Calculated properties

## trigonal InGa7Se6S2 (P3m1, #156), at 1.5 GPa
HSE06+D3(BJ) results
calculated electronic band gap: 1.78 eV

## tetragonal HfTiMnNi (P4mm, #99)
MACE-MPA-0 (machine-learned potential) results
elastic stiffness c44: 53.95 GPa
Poisson's ratio (Hill): 0.320
longitudinal wave speed cL in a polycrystal: 4.835 km/s
transverse sound velocity vt of the polycrystalline aggregate: 2.490 km/s
Debye temperature ΘD from the average sound velocity: 340.3 K

## Fe2CoGa (F-43m)
PET-OMat-S (machine-learned potential) results
remark: without LO-TO splitting
maximum zone-center phonon frequency (no LO-TO splitting): 263 1/cm

## tetragonal K2MnCl5Br (I4mm, #107)
r²SCAN results
me*: 0.74 m0

## rhombohedral SrNiZnGa (R3m, #160)
HSE results
remark: without LO-TO splitting
maximum zone-center phonon frequency (no LO-TO splitting): 227 1/cm

## monoclinic As2Se3 (C2/m, #12), -1.5% uniaxial strain along [100]
rVV10 results
volume: 24.8 A^3/atom
experiment: unstrained As2Se3 (C2/m): volume 23.13 Å³/atom (diffraction)

## cubic Cs2NaAsBr6 (Fm-3m, #225)
WC results
enthalpy of formation: -1.61 eV per atom

## cubic YScCdAg (F-43m, #216)
r²SCAN results
mean density of states in a window of roughly ±0.2 eV centred on EF: 0.759 states/eV per atom
average band velocity magnitude at EF: 4.400 10⁵ m/s
Drude plasma energy ħω_p averaged over directions: 4.542 eV
bulk resistivity × MFP, directional mean: 12.25 10⁻¹⁶ Ω m²

## NaLi2YSb2 (P-3m1)
MACE-MPA-0 (machine-learned potential) results
G_VRH: 30.76 GPa
aggregate Young's modulus Y (VRH): 73.51 GPa
elastic stiffness c11: 89.23 GPa
elastic stiffness c12: 22.76 GPa
elastic stiffness c13: 20.47 GPa
elastic stiffness c33: 61.38 GPa

## cubic SrMgSi (F-43m, #216)
PBEsol+D3(BJ) results
remark: doubtful: it includes the strain energy of another functional's geometry
energy of mixing ΔE_mix (reference states: Mg2Si and Sr2Si, both in space group Fm-3m): -39.67 meV atom⁻¹

## zinc-blende SnC
RPA@r2SCAN results
ΔE_mix vs. Fd-3m C and Fd-3m Sn: 622.1 meV atom⁻¹

## trigonal CuLuSe2 (P3m1, #156)
HSE results
volume: 28.1 A^3/atom

## Ti2AlC (R3m)
HSE12 results
volume: 13.6 A^3/atom

## Sr2SnTe3 (Immm)
PET-OMAD-S (machine-learned potential) results
enthalpy of formation: -1.23 eV per atom

## orthorhombic Au2GeSiS4 (Fmm2, #42)
DFT-LDA results
remark: doubtful: it includes the strain energy of another functional's geometry
enthalpy of formation: -0.24 eV per atom

## YInGe2O7 (C2)
HSE results
average distance between Ge and its 4 nearest neighbours: 1.750 Å